[PET-OMat-S (machine-learned potential)] CsRbLi2Cd2Te4 (space group #21): mean atomic volume = 34.5 A^3/atom
[r2SCAN] chalcopyrite copper aluminium diselenide (space group #122): mean atomic volume = 21.6 A^3/atom [measured: volume 21.54 Å³/atom (diffraction)]
[mBEEF] chalcopyrite zinc silicon diphosphide (space group #122): mean atomic volume = 18.9 A^3/atom
[r²SCAN+D3(BJ)-ATM] FrSnTe3 (space group P-1): mean atomic volume = 43.9 A^3/atom